First-principles data

Within r2SCAN, Zn2MgHgSeTe3 (#6) is found to have an effective mass of electrons of 0.12 m₀.
BaAs2Sb (C2/m) was studied in MACE-MPA-0 (machine-learned potential), where its bulk elastic modulus equals 32 GPa.
ScGaAl3N5 (scandium gallium aluminum nitride) (#44) was studied in PET-OMat-S (machine-learned potential), where its bulk elastic modulus equals 172 GPa.
Zn4SeS2Te (#8) was studied in PET-MAD-S 1.6 (machine-learned potential), where its aggregate shear-wave velocity VS equals 2.444 km s⁻¹ and its Debye temperature ΘD from the average sound velocity equals 287.5 K.
YLaPS (#160) was studied in PET-OMAD-S (machine-learned potential), where its c44 equals 62.20 GPa, its ν_VRH equals 0.311, its polycrystalline longitudinal elastic wave velocity vl equals 5.170 km s⁻¹, its aggregate shear-wave velocity VS equals 2.708 km s⁻¹ and its Debye temperature ΘD from the average sound velocity equals 315.1 K.
Within r2SCAN, LaWO4 (lanthanum tungsten oxide) (#65) (cell parameters taken from ScWO4) (remark: without LO-TO splitting) is found to have a highest optical phonon frequency at Γ of 1087 cm⁻¹.
ErFe2Si2 (erbium iron silicide) (#139) (ε_biax = +1% in the (001) plane) was studied in rev-vdW-DF2+U (remark: doubtful), where its N(E) within ~0.2 eV of EF equals 0.957 states/eV per atom.
HgGa4Bi4Te (mercury gallium bismuth telluride) (#160) was studied in r2SCAN, where its mean atomic volume equals 32.7 Å³/atom.
Within MACE-MPA-0 (machine-learned potential), BaCa2O3 (barium calcium oxide) (#71) (cell parameters taken from BaSr2O3) is found to have a minimum optical phonon frequency ω_min at the Γ point (imaginary modes negative) of -141.0 cm⁻¹.
Within LDA, trigonal BaSi2 (#164) (ε_biax = -1.5% in the (11-20) plane) (remark: doubtful) is found to have an average Fermi velocity of 5.801 10⁵ m/s and a direction-averaged ρλ of 22.59 10⁻¹⁶ Ω m².
Within HSE06, CuGe2As3 (#9) is found to have a mean atomic volume of 22.1 Å³/atom.
Within r2SCAN, TaSi2CGe2 (#44) is found to have a mean atomic volume of 17.7 Å³/atom.
Within HISS, Co3Si (cobalt silicide) (#221) (under biaxial strain of +1.5% in the (111) plane, other dimensions fixed) is found to have a N(E) within ~0.2 eV of EF of 0.148 states/eV per atom, a spin polarization P close to the Fermi level of 74.84 %, a highest spin moment of any atom of 1.730 μB, an E_strain of 6.578 meV per atom and an average in-plane stress (σxx + σyy)/2 (tensile > 0) of 5.825 GPa.
the Ni-In compound NiIn2 (#225) (ε_biax = -1% in the (001) plane) was studied in vdW-DF3-opt1, where its N(E) within ~0.2 eV of EF equals 0.429 states/eV per atom, its average Fermi velocity equals 9.908 10⁵ m/s, its E_strain equals 2.127 meV per atom and its average in-plane stress (σxx + σyy)/2 (tensile > 0) equals -1.684 GPa.
YMoN3 (yttrium molybdenum nitride) (#63) was studied in r2SCAN (remark: without LO-TO splitting), where its highest optical phonon frequency at Γ equals 940 cm⁻¹.
CdMg3O4 (R3m) was studied in PBEsol+U, where its effective mass of electrons equals 0.31 m₀.
Within AM05, Rb2BaPtO4 (I-4m2) is found to have a calculated band gap of 0.00 eV.
Within PBEsol, PtV2Si2 (P4/mbm) is found to have a resistivity ρ at 300 K of 58.3 micro-ohm cm.
Within r2SCAN, HfPd2 (Fmmm) is found to have a mean atomic volume of 16.8 Å³/atom.
Ba2V2O7 (barium vanadium oxide) (#12) was studied in PBEsol0, where its calculated band gap equals 5.61 eV. Measurements on Ba2V2O7 (P-1) find a band gap of 3.09 eV (powder, UV-visible absorption edge).
TiPd5P (titanium palladium phosphide) (#123) was studied in PBEsol (remark: without LO-TO splitting), where its highest optical phonon frequency at Γ equals 337 cm⁻¹.
Within r2SCAN, InCdGaF6 (indium cadmium gallium fluoride) (#149) (under biaxial strain of +3.6% in the (0001) plane, other dimensions fixed) is found to have a minimum optical phonon frequency ω_min at the Γ point (imaginary modes negative) of 31.23 cm⁻¹, an average ε∞ of 2.516, a n_avg (long-wavelength limit, mean over directions) of 1.586 and a refractive index difference ne − no of -0.018.
the Ta-Zn-Ga compound Ta2ZnGa3 (#166) was studied in HSE12s+SOC, where its N(E) within ~0.2 eV of EF equals 0.173 states/eV per atom.
1T-PdSe2 was studied in HSE06, where its N(E) within ~0.4 eV of EF equals 0.288 states/eV per atom.